Calculated properties

According to optB88-vdW, Zr2RuPd in Fm-3m has a computed energy gap of 0.00 eV.
At the DFT (PBEsol) level, K3HCl2 in P-3m1 (+0.75% uniaxial strain along [11-20]) shows a computed energy gap of 3.51 eV.
At the r2SCAN+SOC level, AgAlSe2 in P-4m2 (+0.75% biaxial strain in the (001) plane) shows a computed energy gap of 1.20 eV. As measured, unstrained AgAlSe2 (chalcopyrite, I-42d) has a band gap of 2.55 eV.
According to DFT (r2SCAN), Mg2HfO4 in Imma has a computed energy gap of 4.86 eV.
At the hybrid DFT (HSE06) level, VSiC2 in R3m (at the lattice parameters of MoSiC2) shows a computed energy gap of 0.00 eV.
According to DFT (PBEsol), Ga2Al2Sb3As in Pmm2 has a computed energy gap of 0.17 eV.
At the hybrid DFT (HSE06) level, Ge2Se3 in R-3m shows a computed energy gap of 0.00 eV. Measurements on Ge2Se3 (amorphous) find an optical gap of 1.8 eV.
At the ωB97X level, BN in F-43m (uniaxial [001] strain of +1%) shows a computed energy gap of 11.08 eV. In experiments on unstrained BN (zincblende, F-43m), the band gap is 6.4 eV (300 K, indirect).
According to DD-r2SCANH, RaSrO2 in R-3m has a computed energy gap of 4.93 eV.
According to hybrid DFT (HSE06), MgSe in P42/mnm has a computed energy gap of 3.62 eV. When MgSe (zinc blende, F-43m) is measured, the band gap is 4.05 eV (300 K).
At the ωB97X level, AgTl2GaF6 in P-3m1 shows a computed energy gap of 9.75 eV.
At the mBEEF level, Rb2ZnSnTe4 in I-42m shows a computed energy gap of 1.33 eV.
According to HSEsol, TiCuAl2 in Imm2 (at the lattice parameters of CoCuAl2) has a computed energy gap of 0.00 eV.
At the PBEsol+SOC level, NiCu2Pt in P4/mmm (at the lattice parameters of NiCu2In) shows a computed energy gap of 0.00 eV.
At the GW (G₀W₀@PBE) level, SrAg2PbCl6 in R-3 (at 1.5 GPa) shows a computed energy gap of 4.75 eV.
According to hybrid DFT (HSE06), GaAl2P3 in I-4m2 has a computed energy gap of 2.27 eV.
At the DD-RSH-CAM level, InAl3P3As in P3m1 (at the lattice parameters of GaAl3P3As) shows a computed energy gap of 2.16 eV.
According to DD-RSH-CAM+SOC, Ba2ZrSnO6 in Fm-3m has a computed energy gap of 7.27 eV. As measured, BaZr0.5Sn0.5O3 (alloy, Pm-3m) has a band gap of 4.2 eV (UV-vis diffuse reflectance at room temperature).
At the hybrid DFT (HSE06) level, AgCu2PS4 in Pmn21 (+1.6% biaxial strain in the (001) plane) shows a computed energy gap of 2.37 eV.
According to hybrid DFT (HSE06), ScAlN2 in Pmc21 (+1.5% uniaxial strain along [010], other dimensions held) has a computed energy gap of 2.86 eV.
According to SCAN, KLaTe2 in R-3m has a computed energy gap of 1.91 eV.
At the LAK level, ScTiIrGa in P4mm shows a computed energy gap of 0.00 eV.
According to DD-RSH-CAM, Li2LaYTe4 in P2/m has a computed energy gap of 1.80 eV.
At the hybrid DFT (HSE06) level, In7PAs6 in R3m (at 2 GPa) shows a computed energy gap of 0.68 eV.